First-principles data

At the GFN1-xTB (tight binding) level, Mo4SSe7 (Cm) (P = 3 GPa) shows a volume of 18.8 Å³ per atom.
At the GGA-PBEsol level, MoTi3Si3Ge (Pmm2) (+2.4% (100) biaxial strain) shows a volume of 14.8 Å³ per atom.
At the PET-OMat-S (machine-learned potential) level, GeBiSbTe4 (I-4m2) shows a volume of 33.2 Å³ per atom.
According to PBE+D3(BJ), In3PAs2 (P3m1) has a volume of 27.8 Å³ per atom.
According to PET-OMat-S (machine-learned potential), GaSc7N8 (C2/m) has a volume of 11.3 Å³ per atom.
According to GGA-PBE, CsAuF2 (R-3m) has a volume of 21.0 Å³ per atom.
According to GGA-PBEsol, Co4WNb (F-43m) (uniaxial strain ε = -0.75% along [110]) has a volume of 11.9 Å³ per atom.
According to GGA-PBEsol, Pb2ZrTiO6 (P4mm) has a volume of 13.5 Å³ per atom.
According to r²SCAN, L21 AlFe2Ta has a volume of 12.6 Å³ per atom.
At the GFN1-xTB (tight binding) level, Si2GeC (P63mc) (+1.5% biaxial strain in the (0001) plane) shows a volume of 17.0 Å³ per atom.
At the GGA-PBEsol level, K2WAuF6 (Fm-3m) shows a volume of 23.9 Å³ per atom.
At the GGA-PBE level, NbTaCN (Pmm2) (uniaxial strain ε = +3% along [010]) shows a volume of 11.4 Å³ per atom.
At the revPBE level, NaKHI (P4mm) shows a volume of 35.2 Å³ per atom.
According to SCAN, Mo2W (P-3m1) (-1% (0001) biaxial strain) has a volume of 15.4 Å³ per atom.
According to GGA-PBE, AlGa3Sb4 (R3m) (uniaxial strain ε = -2% along [0001]) has a volume of 29.7 Å³ per atom.
According to MACE-MPA-0 (machine-learned potential), Ba3TaTi2O9 (P4/mmm) (+2% biaxial strain in the (001) plane) has a volume of 14.0 Å³ per atom.
According to MACE-MPA-0 (machine-learned potential), Pd2Pt2Fe3Mn (Pmmm) (uniaxial strain ε = +2.4% along [100]) has a volume of 14.2 Å³ per atom.
At the WC level, Cd2PbSSe2 (P-3m1) (+1.2% (0001) biaxial strain) shows a volume of 23.9 Å³ per atom.
Experimentally, unstrained ZrSi (Cmcm) has a volume of 17.49 Å³/atom (diffraction). At the DFT-LDA level, ZrSi (P63/mmc) (+0.8% (0001) biaxial strain) shows a volume of 19.8 Å³ per atom.
In experiments on Mo (Im-3m) at ambient pressure, the volume is 15.57 Å³/atom (diffraction). At the GGA-PBE level, Mo (Im-3m) (P = 4 GPa) shows a volume of 15.5 Å³ per atom.
At the r²SCAN level, Cd2CrMoO8 (I-4m2) (remark: doubtful) shows a volume of 13.8 Å³ per atom.
At the r²SCAN level, Cu2SrO3 (Cmmm) (P = 3 GPa) shows a volume of 12.8 Å³ per atom.
At the PBE+U level, ZnPtGd (Pnma) shows a volume of 20.3 Å³ per atom.
Experimentally, CdTe (F-43m) at ambient pressure has a volume of 34.01 Å³/atom (diffraction). At the GGA-PBEsol level, CdTe (P63/mmc) (P = 1 GPa) shows a volume of 27.0 Å³ per atom.
According to GGA-PBE, ZnCu4 (P-6m2) has a volume of 12.4 Å³ per atom.
According to PET-OMAD-S (machine-learned potential), GaInCd3O6 (R3m) (P = 10 GPa) has a volume of 13.4 Å³ per atom.
At the GGA-PBEsol level, Mg3Hg2S4Se (R3m) (+2% (0001) biaxial strain) shows a volume of 24.8 Å³ per atom.
According to SevenNet-0+D3(BJ) (machine-learned potential), AlGaO3 (Cm) (-1% (001) biaxial strain) has a volume of 9.9 Å³ per atom.
As measured, Ni3Se2 (R32) has a volume of 15.21 Å³/atom (diffraction). According to PET-OMAD-S (machine-learned potential), rhombohedral Ni3Se2 (R32) has a volume of 14.5 Å³ per atom.
At the SevenNet-0 (machine-learned potential) level, Zr4HfO10 (I4/m) shows a volume of 11.3 Å³ per atom.
At the r²SCAN level, Sc4Y3N7 (R3m) shows a volume of 12.8 Å³ per atom.
In experiments on unstrained Si3N4 (P63/m), the volume is 10.39 Å³/atom (150 K, diffraction). At the GGA-PBEsol level, γ-Si3N4 (-0.75% (001) biaxial strain) shows a volume of 8.2 Å³ per atom.